compound, symmetry, case, method, remark, result, experiment
BSb, F-43m, -, HSE06 hybrid DFT, -, computed direct gap Eg^dir 3.58 eV; calculated density 6.17 g/cm3; ΔE vs. competing phases 300 meV per atom, -
Cd2Hf(CN2)N2, P-3m1, -, "r2SCAN, without spin-orbit coupling, over all directions", -, average electron effective mass 0.41 m0, -
YGe₃, Cmmm, -, "r2SCAN, for the best-conducting or the mean polarisation", -, energy ħω_pl of the lowest plasma resonance (highest-conductivity or mean polarisation) 16.09 eV, -
SiO₂, P6̄2c, -, r2SCAN meta-GGA, -, cell volume per atom 19 Å³ per atom, SiO2 (P3221): volume 12.56 Å³/atom (diffraction)
Ag2Be6GaAlO10, P-3m1, -, r2SCAN meta-GGA, -, cell volume per atom 9 Å³ per atom, -
SiO(SeO₃), C2/m, -, G0W0@r2SCAN, -, computed minimum direct G0W0 band gap without excitonic effects 7.27 eV, -
YZrO3, C2, -, r2SCAN meta-GGA, -, "lattice thermal conductivity κa at 300 K from r2SCAN BTE calculations 2.91 W/m·K; lattice thermal conductivity along the b axis at 300 K (BTE, r2SCAN) 2.71 W/m·K; c-axis κ_lat at 300 K from first-principles Boltzmann transport (r²SCAN) 2.73 W/m·K; phonon MFP at 50% of cumulative κL at 300 K from the Boltzmann transport equation with r2SCAN 33.9 nm; isotope-pure κph at T = 300 K, averaged over directions (BTE, r2SCAN) 2.75 W/m·K; relative weight of four-phonon processes in the scattering of heat-conducting phonons at 300 K (r2SCAN Boltzmann transport) 10.9 %", -
BaFe₂OS₂, Pmmn, -, "r2SCAN with the gap of HSE06, with independent particles", -, film k at 193 nm 0.73; n_film(193 nm) 2.14, -
Tl₃Ni₄InO₁₄, R3̄m, "temperature: 900, bands: hse06, carriers: electrons, doping: 19", phonons at Γ and the response to a field (r2SCAN+U), -, εs (AMSET input) 19.7; effective polar phonon frequency in energy units 34 meV, -
Ba2MgTaO6, Fm-3m, -, r2SCAN meta-GGA, -, largest local moment 0.17 μ_B; magnetisation μ0M 0.08 T; magnitude of the spin polarisation P at the Fermi energy 99 %; FM stabilisation energy against the most favourable competing order 8 meV per magnetic atom, -
NiCr₂O₇, P1̄, temperature: 300, r2SCAN+U, without scattering by spins, "lattice thermal conductivity along the most conductive direction at 300 K (BTE, r2SCAN+U) 1.99 W/m·K; average κL at 300 K without isotope scattering (r2SCAN+U, phonon BTE) 1.76 W/m·K; r2SCAN+U phonon thermal conductivity in the a direction at 300 K from Boltzmann transport theory 1.82 W/m·K; κ_lat,b (300 K, BTE, r²SCAN+U) 1.88 W/m·K; r²SCAN+U Boltzmann transport lattice thermal conductivity κ_lat along [001] at 300 K 1.64 W/m·K", -
NiO(OH), Pnma, temperature: 300, HSE06 hybrid DFT, "without scattering by spins; metallic, and in good metals electrons carry most of the heat; the lattice part leaves out scattering by electrons, so may be too high", "phonon thermal conductivity in the direction of highest conductivity at 300 K from HSE06 Boltzmann transport calculations 76.61 W/m·K; average isotopically pure lattice thermal conductivity at 300 K (BTE, HSE06) 36.34 W/m·K; κ_lat (a axis, 300 K, HSE06 BTE) 10.38 W/m·K; b-axis lattice thermal conductivity at 300 K (HSE06, phonon BTE) 76.61 W/m·K; κL along c at 300 K (HSE06, phonon BTE) 17.51 W/m·K", -
TiV₄B₆, Cmmm, -, r2SCAN meta-GGA, -, bulk modulus 281 GPa, -
NaLaIn₄I₈, I4̄, -, r2SCAN meta-GGA, -, magnetic moment 0.0 Bohr magnetons per atom, -
LiCaMgAsTe, P3m1, -, r2SCAN meta-GGA, -, formation energy per atom -1.3 eV/atom, -
AgScSe2, P-3m1, "temperature: 300, carriers: holes, doping: 19", r2SCAN meta-GGA, -, computed bandgap used in the calculation 0.98 eV, -